{"formula": "V₂Mn₂GeSi", "sg": "P4mm", "xc": "SevenNet-l3i5 (machine-learned potential)", "remark": "not the ground state", "atomic volume [Å³ per atom]": 13}
{"formula": "proustite Ag₃AsS₃", "case": "-3.6% biaxial strain in the (0001) plane", "xc": "PET-OMAD-S (machine-learned potential)", "atomic volume [Å³ per atom]": 20, "expt.": "unstrained Ag3AsS3 (R3c): volume 20.85 Å³/atom (63 K, diffraction)"}
{"formula": "SnSi₄CGe₄", "sg": "R3m", "case": "at 9 GPa", "xc": "GFN1-xTB (tight binding)", "atomic volume [Å³ per atom]": 19}
{"formula": "Zn₃MgO₄", "sg": "C2/m", "xc": "rigid-ion Morse (force field)", "atomic volume [Å³ per atom]": 9}
{"formula": "CsCl-type ZnLa", "xc": "r²SCAN", "atomic volume [Å³ per atom]": 26, "expt.": "volume 26.37 Å³/atom (diffraction)"}
{"formula": "NiSi", "sg": "Pmmn", "case": "-4.5% uniaxial strain along [001]", "xc": "r²SCAN", "atomic volume [Å³ per atom]": 11, "expt.": "unstrained NiSi (Pnma): volume 12.10 Å³/atom (diffraction)"}
{"formula": "Al2AsSb", "sg": "Cm", "case": "Cm order with 61% unlike pairs", "xc": "PBEsol", "atomic volume [Å³ per atom]": 26}
{"formula": "w-BN", "sg": "P6₃mc", "xc": "revPBE+D3(BJ)", "atomic volume [Å³ per atom]": 6, "expt.": "BN (F-43m): volume 5.91 Å³/atom (diffraction)"}
{"formula": "NbRuPb₂O₆", "sg": "P4/mbm", "xc": "PBE", "atomic volume [Å³ per atom]": 13}
{"formula": "MgSiN₂", "sg": "R3m", "case": "-1.5% biaxial strain in the (0001) plane", "xc": "PBE", "atomic volume [Å³ per atom]": 11}
{"formula": "HgBaF₄", "sg": "R3̄m", "case": "at 2 GPa", "xc": "PBEsol", "atomic volume [Å³ per atom]": 16}
{"formula": "EuGeN2", "sg": "P3m1", "xc": "MACE-MPA-0 (machine-learned potential)", "remark": "doubtful: it relaxed to a cell whose proportions differ from the given one's by over 8%", "atomic volume [Å³ per atom]": 16}
{"formula": "CuPt-ordered Ga2AsSb", "sg": "R3m", "xc": "PET-OMat-S (machine-learned potential)", "atomic volume [Å³ per atom]": 27}
{"formula": "TiCa₃CAs₂", "sg": "P6̄m2", "xc": "PBE", "atomic volume [Å³ per atom]": 23}
{"formula": "spinel Si₃N₄", "xc": "r²SCAN", "atomic volume [Å³ per atom]": 8, "expt.": "Si3N4 (P63/m): volume 10.39 Å³/atom (150 K, diffraction)"}
{"formula": "Al₂GaInP₄", "sg": "R3m", "case": "+1.5% biaxial strain in the (10-10) plane", "xc": "PBE+D3", "atomic volume [Å³ per atom]": 23}